Crystal  Space group  experimental value  Theory  Remark  Result
Rh$_{4}$ZnGe$_{2}$  No. 123  -  r2SCAN  -  number of 4p electrons per germanium atom in filled states 2.8; centroid of the occupied Ge 4p PDOS (E$_{F}$ = 0) -4.34 eV
NdPt5  P6/mmm  formation enthalpy = -330 kJ/mol (powder, direct synthesis calorimetry)  r2SCAN  -  formation enthalpy -0.8 eV/atom
KCd2GaO4  I-42m  -  r2SCAN shifted to the HSE06 gap  -  calculated absorption onset energy minus bandgap 0.06 eV; direct absorption edge (α = 10 μm⁻¹) 3.51 eV; linear absorption coefficient (direct transitions, 589 nm) 0.00 per μm; ideal solar conversion efficiency of a 0.5 micron thick PV cell without phonon-assisted absorption 12.7 %
Sc$_{2}$TiGaC  No. 123  -  r2SCAN  -  CIE L* 78; redness (a*) -3; b* value 0.00; CIELAB chroma 3
LaAg$_{6}$Zn$_{2}$  No. 123  -  r2SCAN  -  ⟨q$_{Bader}$⟩(La) 1.52 e; ⟨q$_{Bader}$⟩(Ag) -0.19 e; ⟨q$_{Bader}$⟩(Zn) -0.20 e
K2RbAsO4  I-42m  -  r2SCAN + spin-orbit coupling  -  hole-band spin splitting 0.00 meV; spin splitting of the conduction band 0.00 meV
C$_{13}$H$_{20}$O$_{5}$  No. 4  -  r2SCAN+rVV10  -  effective hole mass along a direction 5° from the a axis 13 mₑ; hole effective mass along the b axis 33 mₑ
RbH$_{2}$PO$_{4}$  No. 122  -  r2SCAN  -  valence-band hole effective mass within the ab plane 16 mₑ; c-axis hole effective mass 11 mₑ
Sc$_{3}$Co$_{2}$Ge$_{3}$  No. 63  -  r2SCAN  -  imaginary part of the interband dielectric function at 0.5 eV 33; imaginary part of the interband dielectric function at 0.75 eV 27; imaginary part of the interband dielectric function at 1 eV 33; imaginary part of the interband dielectric function at 1.25 eV 25; imaginary part of the interband dielectric function at 1.5 eV 25; imaginary part of the interband dielectric function at 2 eV 17
HfNiBi  Pmma  -  r2SCAN+rVV10  -  DOS(E$_{F}$) (with SOC) 0.48 per eV per atom
Sr$_{5}$Pt$_{2}$Ga$_{5}$  No. 12  -  r2SCAN  -  real part of the relative permittivity at 633 nm -6.7; ε″(633 nm) 9.5
Co$_{2}$Ni$_{7}$  No. 162  -  r2SCAN  -  number of 3d electrons per cobalt atom in filled states 7.7; centroid of the occupied Co 3d PDOS (E$_{F}$ = 0) -2.94 eV; number of 3d electrons per nickel atom in filled states 8.8; centroid of the occupied Ni 3d PDOS (E$_{F}$ = 0) -2.42 eV
Ba$_{2}$CuIrO$_{6}$  No. 139  -  r2SCAN+U  -  magnetization M 0.0 μB per atom
TbRhZn  No. 62  -  r2SCAN  -  average volume of terbium atoms by Bader partitioning 16.8 Å^3; average volume of rhodium atoms by Bader partitioning 23.4 Å^3; average volume of zinc atoms by Bader partitioning 15.7 Å^3
Sc$_{11}$Ni$_{4}$Al$_{9}$  No. 65  -  r2SCAN  -  formation enthalpy -0.6 eV/atom
NaPrTe$_{2}$  No. 227  -  r2SCAN+rVV10 shifted to the HSE06 gap  4f levels left out  n$_{∞}$ 2.66; ε$_{∞}$ 7.08; n at 589 nm 3.10; direct absorption edge (α = 1 μm⁻¹) 2.30 eV; calculated absorption onset energy minus bandgap 0.67 eV; direct absorption edge (α = 10 μm⁻¹) 2.60 eV